Computed values

| Formula | Space group | Case | Functional | Remark | Result | measured |
|---|---|---|---|---|---|---|
| V₂NbTe₆ | C2/m | - | DFT (PBEsol) | - | density of states within about 0.4 eV of the Fermi energy 0.537 states/eV per atom | - |
| AuAg3 | - | (0001) film, about 7 Å thick, with Pt for the outermost Ag | revPBE | - | workfunction 5.61 eV | - |
| Co₂NiAl | I4/mmm | (1 0 0) surface, d_slab = 7.1 Å | MEAM (force field) | - | surface energy 2.18 J/m^2 | - |
| NbC | F-43m | neutral Nb vacancy, 32-atom cell | DFT (PBE) | - | average outward displacement of the defect's nearest neighbors 0.190 Å; maximum displacement of a host atom from its unrelaxed position 0.190 Å | - |
| SrZn₂Sb₂ | P3̄m1 | (112̄0) surface, d_slab = 9.0 Å | AM05 | - | conduction band minimum below the vacuum level 2.63 eV | - |
| Si2N2O | Cmc21 | (010) surface, 11.0 Å film | DFT (LDA) | - | calculated lowest direct band-gap energy E_dir 3.415 eV | - |
| AlCu | P4/mmm | - | PET-OMat-S (machine-learned potential) | - | shear modulus (VRH average) 38.85 GPa; Young's modulus E in the Hill approximation 104.4 GPa; VRH Poisson's ratio 0.344; polycrystalline longitudinal sound velocity 5.384 km s⁻¹; polycrystalline shear wave velocity 2.626 km s⁻¹; Θ_D (elastic) 370.3 K | AlCu (body-centred orthorhombic): Young's modulus 138 GPa |
| TiH | Fm3̄m | neutral native H interstitial, 54-atom simulation cell, H-rich chemical potentials | WC | doubtful: it includes the strain energy of another functional's geometry | formation energy E_f -0.53 eV | - |
| 4H-Ge | P6₃/mmc | substitutional P impurity (site 2 of 2), site fraction 1/32 | DFT (r2SCAN) | - | unit cell dimension a 4.017 Å; cell parameter along the c axis 13.08 Å; mean dopant–neighbour distance over the 4 closest atoms 2.437 Å; relative variation of the volume per atom 0.228 % | - |
| Sb | - | (0001) surface slab, thickness: approx. 15 Å | DFT (LDA) | - | density of states within about 0.2 eV of the Fermi energy 0.113 states/eV per atom | - |
| ordered Ta₀.₅Nb₀.₅N | P6̄m2 | (112̄0) surface, d_slab = 5.9 Å | DFT (PBEsol) | - | average nearest-neighbor distance 2.099 Å; vertical distance between the film's topmost and bottommost nuclei 4.207 Å; shortest nearest-neighbor distance 2.034 Å | - |
| wurtzite MgO | P63mc | neutral O vacancy, 48-atom cell, O-rich | DFT (r2SCAN) | - | formation energy E_f 6.70 eV | - |
| Bi4Sb4S6Te5Se | Pm | - | PBE+D3(BJ) | - | orientationally averaged effective hole mass (harmonic average) 1.694 m₀; energy relative to the composition-weighted average of Bi₂Sb₂S₃Se₃ and Bi₂Sb₂S₃Te₃ in their Cm forms 6.252 meV per atom | - |
| Hg2ZnTe3 | Imm2 | (010) surface, 6.7 Å film | DFT (PBEsol) | doubtful: it includes the strain energy of another functional's geometry | surface energy 0.30 J/m^2 | - |
| Ga₃P₂As | P4̄m2 | neutral antisite P on the As sublattice, relative to the pure elements, supercell of 24 atoms | PET-OMat-S (machine-learned potential) | - | formation energy E_f -0.20 eV | - |
| MnFe₅ | P2/m | (1 0 0) surface, d_slab = 9.6 Å | DFT (r2SCAN) | - | density of states within about 0.2 eV of the Fermi energy 0.735 states/eV per atom; DOS spin polarization near E_F -32.05 %; largest atomic spin magnetic moment 3.019 Bohr magnetons | - |
| ordered Si₀.₅Ge₀.₅ | C2/c | (0 0 1) surface, 7.2 Å slab, dangling bonds saturated with H | DFT (LDA) | - | conduction band minimum below the vacuum level 3.48 eV | - |
| InBP₂ | - | (112̄0) surface slab, film thickness ~7 Å, plane indexed on the ordered lattice, N replacing the outermost P atoms | DFT (LDA) | - | E_vac − E_VBM 4.90 eV | - |
| rhombohedral Bi₂Te₃ | - | - | rev-vdW-DF2 | - | volume per atom 34.7 A^3/atom | volume 33.95 Å³/atom (diffraction) |
| NbMoV₈Si₆ | I4̄2m | - | revTPSS | doubtful: it includes the strain energy of another functional's geometry | ΔE_f -0.61 eV/atom | - |
| Mg2ZnO3 | C2/m | (001) surface, 17.0 Å film | DFT (PBEsol) | - | E_vac − E_VBM 5.59 eV | - |
| Ba₃N | P6₃/mcm | - | DFT (PBE) | - | density of states within about 0.4 eV of the Fermi energy 0.874 states/eV per atom | - |
| SrFePdGe2 | I-4m2 | (100) surface, 8.5 Å film | DFT (PBEsol) | - | average nearest-neighbor distance 2.542 Å; vertical distance between the film's topmost and bottommost nuclei 6.645 Å; shortest nearest-neighbor distance 2.371 Å | - |
| cubic Ag2O | Pn-3m | (111) surface, 8.1 Å film | BLYP | - | E_vac − E_VBM 4.87 eV | - |
| Ni2GeSi | P21/m | (001) surface, 17.3 Å film | DFT (PBE) | - | workfunction 4.43 eV | - |
| c-BP | - | (1 1 0) surface, d_slab = 6.4 Å | HSE06@PBE | - | calculated lowest direct band-gap energy E_dir 2.410 eV | BP (F-43m): smallest direct gap 4.25 eV (film, photo- and electroreflectance) |
| Ru₄Cu₃Al₃ | C2/m | (1 0 0) surface, d_slab = 7.3 Å | DFT (PBEsol) | doubtful: the cells may differ in a second way, such as a distortion that only some of them made, so their differences needn't come from the stated change | surface energy 1.57 J/m^2 | - |
| Li₂Zn₂AsP | P4̄m2 | - | DFT (PBEsol) | doubtful | total (electronic + ionic) dielectric constant 16.6 | - |
| PbHCl | P6₃/mmc | - | PET-MAD-S 1.6 (machine-learned potential) | - | volume per atom 19.9 A^3/atom | - |
| Ge₂SiC | P3m1 | neutral antisite Si on the Ge sublattice (next to 3 C and 1 Si), 36-atom supercell | GFN1-xTB (tight binding) | - | density of states within about 0.4 eV of the Fermi energy 0.186 states/eV per atom | - |
| RuNi₂Si₆ | Immm | (0 0 1) surface, d_slab = 5.8 Å | DFT (PBEsol) | - | average nearest-neighbor distance 2.301 Å; vertical distance between the film's topmost and bottommost nuclei 3.818 Å; shortest nearest-neighbor distance 2.283 Å | - |
| Zn₆As₂PBr₃ | P1 | - | DFT (LDA) | doubtful: it includes the strain energy of another functional's geometry | ΔE_f -0.40 eV/atom | - |